Simulation summary

Within MS2, Mn₃Al₂Si₃O₁₂ (Ia-3d) is found to have a ΔHf of -2.55 eV atom⁻¹. Measurements on it find a formation enthalpy of -5695 kJ/mol (polycrystal). half-Heusler YNiSb was studied in HSE06, where its ΔHf equals -1.07 eV atom⁻¹. Within AM05, Pb2MnO4 (P-421c) is found to have a theoretical band gap Eg of 1.31 eV. Ca2Fe2O5 (Pnma) was studied in PBE+U, where its cell volume per atom equals 12.8 Å3/atom. Experimentally, it has a volume of 12.40 Å³/atom (diffraction). RbSn₂Br₅ (I4/mcm) was studied in BLYP, where its unit-cell parameter a equals 9.012 Å and its unit-cell parameter c equals 15.939 Å. In experiments on it, a = 8.433, c = 14.735 Å (tetragonal, (NH4)Pb2Br5 type, 295 K, neutron powder diffraction). Within r2SCAN, Ga₄SnS₇ (Pc) is found to have a cell volume per atom of 23.5 Å3/atom. In experiments on it, the volume is 22.91 Å³/atom (293 K, diffraction). Within PBE+D3, rhombohedral S (R-3) is found to have a cell volume per atom of 22.5 Å3/atom. In the lab, it shows a volume of 24.10 Å³/atom (diffraction). GdNi (Cmcm) was studied in revPBE (remark: in its own antiferromagnetic order), where its magnetization M equals 0.00 Bohr magnetons per atom. In the lab, it shows a saturation moment per atom of 3.7 μB (bulk magnetization). orthorhombic perovskite NaMgF₃ was studied in AM05, where its unit-cell parameter a equals 5.540 Å, its length of lattice vector b equals 7.727 Å and its unit-cell parameter c equals 5.400 Å. Measurements on it find a = 5.484, b = 7.651, c = 5.345 Å (200 K, diffraction, on the paper's own axes). Within vdW-DF2, CaF₂ (Fm-3m) is found to have a K0 of 81 GPa. Measurements on it find a bulk modulus of 82.74 GPa. orthorhombic NiSi (Pnma) was studied in r²SCAN+D4, where its cell volume per atom equals 11.8 Å3/atom. In the lab, it shows a volume of 12.10 Å³/atom (diffraction). Cu₃CdTi₄O₁₂ (Im-3) was studied in revPBE+D3 (remark: of the electrons alone, at long wavelengths), where its n equals 3.23 and its optical anisotropy Δn equals 0.000.